First-principles data

Formula	Symmetry	Case	Theory	Remark	Result	lab value
WSSe	P-3m1, #164	two-dimensional (2D) nanosheet, 3L	DFT-LDA	-	hole mass (harmonic mean over directions) 0.688 m_e	-
HfZr2Se6	R-3	sheet, 1 layer	DFT (PBE)	-	hole mass (harmonic mean over directions) 0.178 m_e	-
ordered W0.5Mo0.5O3	Pmn21, #31	two-dimensional (2D) nanosheet, 2L	rev-vdW-DF2	-	hole mass (harmonic mean over directions) 1.211 m_e	-
Sc2InGaO6	R3	-	DFT (PBE)	doubtful	hole mass (harmonic mean over directions) 2.012 m_e	-
TaScO4	I-4m2, #119	-	MS2	doubtful	hole mass (harmonic mean over directions) 1.852 m_e	-
ZnBe3S2Te2	R3m, #160	-	DFT (PBEsol)	-	hole mass (harmonic mean over directions) 0.344 m_e	-
Ga3AlIn2N6	P1, #1	-	DFT (PBEsol)	-	hole mass (harmonic mean over directions) 0.401 m_e; shear modulus (Hill average) 87.57 GPa; Young's modulus (Hill average) 224.6 GPa; highest zone-centre vibration of the computed cell 678.5 cm⁻¹; energy of mixing from InAl2N3 and InGa2N3 in the Cmc21 structure 1.483 meV/atom; Poisson's ratio (Hill average) 0.282	-
ScBi2SbTe6	Cm	-	WC	doubtful: differences from other cells or methods may come from unequal k-meshes, smearings or other settings	hole mass (harmonic mean over directions) 0.502 m_e	-
ordered Sn0.5Ge0.5Se0.5Te0.5	P21/m, #11	-	DFT-LDA	-	hole mass (harmonic mean over directions) 0.357 m_e	-
Mg2ZnAl2Si3N8	Pm	-	DFT-LDA	-	hole mass (harmonic mean over directions) 0.991 m_e; energy of mixing from Zn3Al2Si3N8 and Mg3Al2Si3N8 in the Pm structure -0.809 meV/atom	-
LaY2ScO6	R3	-	DFT (PBEsol)	-	hole mass (harmonic mean over directions) 1.999 m_e	-
CdZn2Mg9O12	C2/m, #12	-	vdW-DF	-	hole mass (harmonic mean over directions) 1.127 m_e	-
B6AsP2Sb3	P31m, #157	-	DFT (PBEsol)	doubtful: the gap is so narrow that the bands may be inverted	hole mass (harmonic mean over directions) 0.340 m_e	-
SnTiCa2O6	P4/mmm, #123	-	r2SCAN meta-GGA	doubtful	hole mass (harmonic mean over directions) 1.146 m_e	-
theophrastite (H2NiO2)	-	two-dimensional (2D) nanosheet, layer number N = 1	DFT-LDA	-	hole mass (harmonic mean over directions) 1.207 m_e; largest spin moment on one atom 1.579 μB	-
ScGa2Al3N6	C2/m	-	DFT (PBE)	-	hole mass (harmonic mean over directions) 0.536 m_e; shear modulus (Hill average) 154.8 GPa; Young's modulus (Hill average) 377.4 GPa; highest zone-centre vibration of the computed cell 688.5 cm⁻¹; energy of mixing from ScAlN2 and GaAlN2 in the R-3m structure 3.240 meV/atom	-
ordered Si1.5Ge0.5COS	P1, #1	-	LAK	doubtful	hole mass (harmonic mean over directions) 2.801 m_e	-
MgSiO3	C2/m, #12	-	revPBE	doubtful	hole mass (harmonic mean over directions) 8.297 m_e	-
ordered Mg0.5Cd0.5SnO3	R3, #146	-	r2SCAN meta-GGA	-	hole mass (harmonic mean over directions) 2.211 m_e; energy of mixing from CdSnO3 and MgSnO3 in the R-3 structure 8.748 meV/atom	-
orthorhombic GeS	Pnma	-	DFT-LDA	doubtful	hole mass (harmonic mean over directions) 0.497 m_e	hole mass 2.44 m_e (orthorhombic layered, along c, 77 K, ARPES)
MoSSe	Imm2, #44	two-dimensional (2D) nanosheet, layer number N = 1	SCAN	-	hole mass (harmonic mean over directions) 0.596 m_e	-
AlCl3	C2/m, #12	two-dimensional (2D) nanosheet, 3L	PBE+D3(BJ)	-	hole mass (harmonic mean over directions) 1.849 m_e	-
ordered MgAl1.5In0.5S4	R-3m, #166	-	DFT-LDA	-	hole mass (harmonic mean over directions) 1.177 m_e	-
Ta2YLaO8	P1, #1	-	DFT (PBE)	-	hole mass (harmonic mean over directions) 2.137 m_e	-
BiSbAsPO8	Pm	-	DFT-LDA	-	hole mass (harmonic mean over directions) 0.904 m_e	-
Hf2Sn2TeS3Se4	P1	-	DFT (PBE)	doubtful	hole mass (harmonic mean over directions) 2.940 m_e	-
Zr2HfGeO8	Pmmm, #47	-	DFT (PBEsol)	-	hole mass (harmonic mean over directions) 2.018 m_e	-
Ta2AgLiO6	R32, #155	-	DFT-LDA	doubtful	hole mass (harmonic mean over directions) 1.784 m_e	-
LiAgH4N2	Fdd2, #43	-	DFT (PBE)	-	hole mass (harmonic mean over directions) 1.541 m_e	-
ordered W0.5Mo0.5S2	Cm, #8	two-dimensional (2D) nanosheet, layer number N = 1	PBE+D3(BJ)	-	hole mass (harmonic mean over directions) 0.494 m_e	-
ordered Mg0.5Zn0.5GeO3	R3, #146	-	AM05	-	hole mass (harmonic mean over directions) 2.563 m_e	-
ordered Sc0.4In0.2Ga0.4N	Cm, #8	-	vdW-DF-cx	-	hole mass (harmonic mean over directions) 0.492 m_e	-